Computed values

lanthanum beryllate (C2/c, No. 15) / HSE / computed E_g^dir: 5.72 eV / computed E_g^SOC: 5.69 eV
ZrZnK2Se4 (Fddd, No. 70) / r²SCAN+rVV10 / computed E_g^dir: 2.70 eV
Zn2ZrTiN4 (Pc) / HSE / computed E_g^dir: 2.97 eV / computed E_g^SOC: 2.95 eV / mass density: 5.58 g/cm³ / ΔE vs. competing phases: 10 meV per atom
InScS2 (P6_3/mmc, No. 194) / HSE / computed E_g^dir: 2.21 eV / computed E_g^SOC: 0.91 eV / mass density: 4.11 g/cm³ / ΔE vs. competing phases: 50 meV per atom
MgLiOF (P4/mmm, No. 123) / HSE / computed E_g^dir: 5.05 eV
MnSnSb2 (I-42d) / HSE06+D3 / computed E_g^dir: 1.52 eV / mass density: 5.44 g/cm³
AgNa2SbS4 (I-4, No. 82) / r²SCAN+rVV10 / computed E_g^dir: 1.60 eV
NbAcO4 (P2_1/c, No. 14) / HSE / computed E_g^dir: 5.75 eV
half-Heusler RuNbSb (F-43m, No. 216) / HSE / computed E_g^dir: 2.33 eV / computed E_g^SOC: 1.00 eV
AlBe3CuO5 (P3m1, No. 156) / r²SCAN / computed E_g^dir: 2.71 eV
Ta2Sr2K2Cs3O8F3 (C2/m, No. 12) / PBE0 / computed E_g^dir: 5.94 eV / mass density: 4.18 g/cm³ / ΔE vs. competing phases: 20 meV per atom
PtLa2Se2 (Pnma, No. 62) / HSE / computed E_g^dir: 1.34 eV / computed E_g^SOC: 0.82 eV
PdCs8I6 (Fm-3m, No. 225) / HSE / computed E_g^dir: 1.81 eV / computed E_g^SOC: 1.77 eV
ordered In0.5Ga0.25Al0.25Te (I-42m, No. 121) / HSE / computed E_g^dir: 0.20 eV / computed E_g^SOC: 0.15 eV
PbO2 (I4/m) / HSE / computed E_g^dir: 1.62 eV / computed E_g^SOC: 1.49 eV / mass density: 7.61 g/cm³ / ΔE vs. competing phases: 68 meV per atom [measured: PbO2 (phase not stated): density 9.375 g/cm³ (tetragonal); PbO2 (β, P42/mnm): optical gap 1.7 eV]
Hg2SiS4 (I-42m) / HSE06+D3 / computed E_g^dir: 2.36 eV / computed E_g^SOC: 2.06 eV / mass density: 5.68 g/cm³ / ΔE vs. competing phases: 103 meV per atom
Ni3Na2O7 (P-1, No. 2) / r²SCAN+U / computed E_g^dir: 1.31 eV
YCaLi3SiN4 (C2/m, No. 12) / HSE / computed E_g^dir: 2.91 eV / computed E_g^SOC: 2.70 eV
AgPb3SiSe4Br3 (P63) / HSE / computed E_g^dir: 2.93 eV / mass density: 5.94 g/cm³ / ΔE vs. competing phases: 13 meV per atom
ordered Mg0.75Zn0.25O (Pm-3m, No. 221) / HSE / computed E_g^dir: 5.29 eV / mass density: 4.46 g/cm³ / ΔE vs. competing phases: 30 meV per atom
K2Gd4MgHf2O12 (C2/c) / HSE / computed E_g^dir: 5.19 eV
W4Mg3Se4S4Cl6 (P1, No. 1) / r²SCAN+rVV10 / computed E_g^dir: 1.93 eV
Al5Sc4YLa5SiO23N (C2, No. 5) / HSE / computed E_g^dir: 3.98 eV / computed E_g^SOC: 3.97 eV
CuPSe2 (P2_1/c, No. 14) / HSE / computed E_g^dir: 1.68 eV / computed E_g^SOC: 1.25 eV
Au2Hg2O7 (Fd-3m, No. 227) / r²SCAN / computed E_g^dir: 0.36 eV
lutetium oxysulfide (P-3m1, No. 164) / HSE / computed E_g^dir: 4.27 eV / computed E_g^SOC: 4.13 eV [measured: optical gap 4.48 eV (at an unstated temperature, by diffuse reflectance, on a powder), band gap 4.48 eV (powder, diffuse reflectance)]
Al3AgAs2S2 (P-4m2, No. 115) / HSE / computed E_g^dir: 2.28 eV
AgZn2As2O8 (P-1, No. 2) / HSE / computed E_g^dir: 2.27 eV / computed E_g^SOC: 2.23 eV
NaLiSn3O7 (P-1) / HSE / computed E_g^dir: 4.08 eV
ZrAlNaO4 (Pnma, No. 62) / HSE / computed E_g^dir: 5.97 eV / computed E_g^SOC: 5.86 eV / mass density: 3.98 g/cm³ / ΔE vs. competing phases: 51 meV per atom
Sr5Ir2O9 (P321) / r²SCANh / computed E_g^dir: 1.22 eV / mass density: 6.99 g/cm³ / ΔE vs. competing phases: 24 meV per atom
HgCu2O4 (I4_1/a, No. 88) / r²SCAN+U+rVV10 / computed E_g^dir: 0.50 eV